DFT results

Formula	Space group	Case	Theory	Remark	Result	experiment
Be2Hg2STe3	Pmm2, no. 25	under biaxial strain of -2% in the (001) plane	vdW-DF2	-	volume 28 Å³/atom	-
HfSeTe	P-3m1, no. 164	-	r²SCAN+rVV10	-	volume 28 Å³/atom	-
Ti3TaAl2N2	P3m1, no. 156	-	DFT (PBEsol)	-	lowest zone-center optical phonon frequency (negative if imaginary) 88.81 cm^-1; phonon-induced electrical resistivity parallel to the basal plane at 300 K 18.35 micro-ohm cm; phonon contribution to the c-axis resistivity at 300 K 64.49 micro-ohm cm; electron-phonon mass enhancement parameter λ 0.292; mean free path of electrons at 300 K 6.724 nm	-
GaO	P63mc, no. 186	-	hybrid DFT (HSE06)	doubtful: it includes the strain energy of another functional's geometry	formation energy per atom -1.0 eV atom⁻¹	-
In4Se3S	R3m	-1% uniaxial strain along [11-20]	rVV10	without LO-TO splitting	ω_max(Γ) 248 cm^-1	-
Pd2In3	P-3m1, no. 164	under biaxial strain of -1.6% in the (0001) plane	hybrid DFT (HSE06)	-	lowest zone-center optical phonon frequency (negative if imaginary) 92.11 cm^-1	-
Zr2N2Se	P63/mmc, no. 194	under biaxial strain of +0.5% in the (0001) plane	PET-OMAD-S+D3(BJ) (machine-learned potential)	-	volume 15 Å³/atom	-
TaZr3C2N2	P-6m2	-	SCAN	-	density of states within about 0.2 eV of the Fermi energy 0.349 states/eV per atom	-
BaAsPN4	Cc, no. 9	-	PET-MAD-S 1.6 (machine-learned potential)	-	bulk modulus B_0 106 GPa	-
C2Si3	Imm2	-	PET-OMAD-S (machine-learned potential)	-	volume 12 Å³/atom	-
TiVAlN	P-6m2, no. 187	-	DFT (PBEsol)	-	volume 12 Å³/atom	-
2H-WSe2	-	-	GFN1-xTB (tight binding)	doubtful: it relaxed to a cell whose proportions differ from the given one's by over 8%; without LO-TO splitting	ω_max(Γ) 311 cm^-1	highest zone-centre phonon = 310 cm⁻¹ (resonant Raman scattering)